First-principles data

1. Ba2ZrTiO6 (Fm-3m): LDA theoretical band gap 2.2 eV [lab value: Ba2ZrTiO6 (alloy, Pm-3m): band gap 3.3 eV (diffuse reflectance)]
2. Al4PAs2Sb (P3m1): revPBE+SOC hole mass (harmonic mean over directions) 0.255 m_e
3. LiNbS3 (R3c): GGA-PBEsol theoretical smallest direct gap 0.960 eV
4. ferroelectric lithium niobate (R3c), -1% uniaxial deformation along [1-100]: r²SCAN volume 11 Å³/atom [lab value: unstrained LiNbO3 (R3c): volume 10.62 Å³/atom (300 K, diffraction)]
5. SiGe (Pmma): GFN1-xTB (tight binding) bulk modulus 77 GPa
6. NbP (F-43m): PET-OMAD-S (machine-learned potential) energy relative to the I41md structure 1081 meV/atom
7. NaCu2 (Fd-3m): GGA-PBEsol theoretical band gap 0.0 eV
8. Mn3PdN (P-4m2), on the lattice of Mn3AgN: GGA-PBEsol magnetic moment 0.0 μB/atom
9. MnZnTe2 (R3m): HSE (remark: not the ground state) magnetic moment 1.2 μB/atom
10. Sc2Ge3Se6 (R3m): LDA formation energy -0.9 eV/atom
11. titanium dioxide-II (Pbcn), -1% uniaxial deformation along [001]: GFN1-xTB (tight binding) lowest optical phonon at the zone centre (negative if imaginary) 141.5 cm⁻¹
12. orthorhombic ZnSiN2 (Pna21): SevenNet-0 (machine-learned potential) formation energy -0.8 eV/atom